Simulation summary

DFT (r2SCAN) gives B2GeMgO6 (#148) (+1.5% isotropic strain within the (11-20) plane) a volume of 8.9 Å³/atom.
DFT (PBEsol) gives SeZr2 (#194) a volume of 21.1 Å³/atom. When SeZr2 (Pnnm) is measured, the volume is 19.98 Å³/atom (diffraction).
mBEEF gives CrB-type CoY (#63) a volume of 20.1 Å³/atom.
rigid-ion Morse (force field) predicts that magnesium metastannate (#38) (remark: doubtful: it relaxed to a cell whose proportions differ from the given one's by over 8%) has a volume of 16.8 Å³/atom.
PET-OMAD-S+D3(BJ) (machine-learned potential) gives AsBi2SbSe2Te4 (#6) a volume of 28.0 Å³/atom.
DFT (r2SCAN) gives C5Mo2Ta2W (#156) a volume of 10.8 Å³/atom.
r2SCAN+D3(BJ) predicts that Al3AsInSb3 (#8) (under 2 GPa) has a volume of 27.6 Å³/atom.
r2SCAN+rVV10 gives Sn3STe2 (Cm) a volume of 29.5 Å³/atom.
hybrid DFT (HSE06) gives LuNOZn (#123) a volume of 12.0 Å³/atom.
hybrid DFT (HSE06) gives Pt3S4Se4 (#146) a volume of 19.7 Å³/atom.
PET-MAD-S 1.6 (machine-learned potential) predicts that chalcopyrite copper gallium disulfide (+0.75% isotropic strain within the (001) plane) has a volume of 18.7 Å³/atom. In experiments on unstrained CuGaS2 (I-42d), the volume is 18.75 Å³/atom (diffraction).
SevenNet-0 (machine-learned potential) predicts that LiNaO4Se (#82) has a volume of 15.6 Å³/atom.
DFT (r2SCAN) predicts that Ba2BiO6Ta (#148) (under 15 GPa) has a volume of 14.4 Å³/atom.
SevenNet-l3i5 (machine-learned potential) gives BaCaO6Pt2 (#38) a volume of 13.1 Å³/atom.
DFT (PBEsol) predicts that Heusler FeCo2Ge (Fm-3m) (+0.8% uniaxial strain along [111]) has a volume of 11.3 Å³/atom.
DFT (r2SCAN) gives Mg5O6Ta (#12) (remark: doubtful: a missing or small moment may come from starting with too little spin, or none) a volume of 9.9 Å³/atom.
DFT (r2SCAN) gives Cd2CuGaTe4 (#82) a volume of 31.0 Å³/atom.
DFT (r2SCAN) gives CrHf4W (#123) a volume of 19.6 Å³/atom.
DFT (PBEsol) predicts that C2PbSi5 (#38) has a volume of 16.4 Å³/atom.
r2SCAN+SOC predicts that Al2AsSb (#123) (uniaxial [110] strain of +1.2%) has a volume of 21.1 Å³/atom.
DFT (r2SCAN) predicts that CrTa4W (#123) has a volume of 16.6 Å³/atom.
PET-OMAD-S (machine-learned potential) predicts that Nb2Si3C5 (R3m) has a volume of 11.8 Å³/atom.
HISS gives CdHg3Te4 (#160) (under 0.5 GPa) a volume of 34.2 Å³/atom.
DFT (PBEsol) predicts that CoSiV (#216) has a volume of 12.9 Å³/atom. Experiment gives CoSiV (Pnma) a volume of 12.23 Å³/atom (293 K, diffraction).